Calculated properties

[HSE06] AgI2K (space group Cmc21): theoretical energy gap = 3.3 eV
[r²SCAN] BrF2Rb3 (space group P-3m1): theoretical energy gap = 4.5 eV
[HSE06] double perovskite AgAsCl6Cs2: theoretical energy gap = 2.2 eV
[r²SCAN+rVV10] InTe (space group C2/m): theoretical energy gap = 0.4 eV; vs experiment: InTe (I4/mcm): band gap 0.22 eV (polycrystal, optical absorption)
[HSE06] AcCl6SnTl (space group P3): theoretical energy gap = 4.1 eV
[HSE06] BaO3Ti (space group I4cm): theoretical energy gap = 3.5 eV; vs experiment: BaO3Ti (perovskite, P4mm): band gap 3.3 eV (approximate)
[HSE06] Cs2(HF2)Br (space group C2/m): theoretical energy gap = 5.8 eV
[HSE06] KPdTlAs2 (space group Cmcm): theoretical energy gap = 0.4 eV
[HSE06] FO2RbSe (space group P212121): theoretical energy gap = 5.2 eV
[GW (G0W0 from r²SCAN)] alpha-BeO: theoretical energy gap = 11.2 eV; vs experiment: band gap 10.59 eV (ground-state structure, not zinc-blende)
[DD-r²SCANH with spin-orbit coupling] HgAs2O6 (space group P63/mcm): theoretical energy gap = 3.6 eV
[GW (G0W0 from r²SCAN)] Mg2O8Pt3 (space group R-3m): theoretical energy gap = 3.6 eV
[DD-r²SCANH with spin-orbit coupling] W2Mo3Se2S8 (space group P3m1): theoretical energy gap = 0.9 eV
[HSE06] SnSe (space group Pmn21): theoretical energy gap = 1.0 eV; vs experiment: SnSe (Pnma): band gap 0.88 eV (polycrystal, 95% dense, UV-Vis-NIR reflectance)
[r²SCAN] KSnF3 (space group Pnma): theoretical energy gap = 3.9 eV
[HSE06] Cl6CsHg2Sc (space group I-4m2): theoretical energy gap = 2.8 eV
[r²SCAN] F6HfZn (space group P21/c): theoretical energy gap = 6.9 eV
[HSE06] InSiTe3 (space group R-3): theoretical energy gap = 1.3 eV
[HSE06] Li2CeS3 (space group Cmmm): theoretical energy gap = 1.9 eV
[HSE06] Ba2KO10Ta3 (space group Amm2): theoretical energy gap = 3.3 eV; vs experiment: Ba2KO10Ta3 (phase not stated): band gap 3.5 eV (powder)
[HSE06] GeLi2N2 (space group I-42d): theoretical energy gap = 4.4 eV
[HSE06] gruzdevite (Cu6Hg3S12Sb4): theoretical energy gap = 1.1 eV
[HSE06] Cl2O6Zn7 (space group P-4m2): theoretical energy gap = 2.3 eV
[HSE06] defect chalcopyrite HgIn2Te4 (space group I-4): theoretical energy gap = 1.3 eV; vs experiment: band gap 0.86 eV (defect chalcopyrite, 298 K, structure assignment uncertain)
[r²SCAN] As2Cu4Sr (space group R-3m): theoretical energy gap = 0.0 eV
[HSE06] Cl2NbSe2 (space group C2/m): theoretical energy gap = 1.5 eV
[r²SCAN] BeCN2 (space group I-4m2): theoretical energy gap = 4.1 eV
[HSE06] GeLi2S4Zn (space group Pmn21): theoretical energy gap = 3.4 eV; vs experiment: GeLi2S4Zn (β, monoclinic, Pc): band gap 3.49 eV
[GGA-PBEsol] Pd2Zn (space group I4/mmm): theoretical energy gap = 0.0 eV
[r²SCAN] BiCaRh (space group F-43m): theoretical energy gap = 0.0 eV
[HSE06+D3] LiSTl (space group Pnma): theoretical energy gap = 1.8 eV
[HSE06] Sn2SeS3 (space group R-3m): theoretical energy gap = 1.6 eV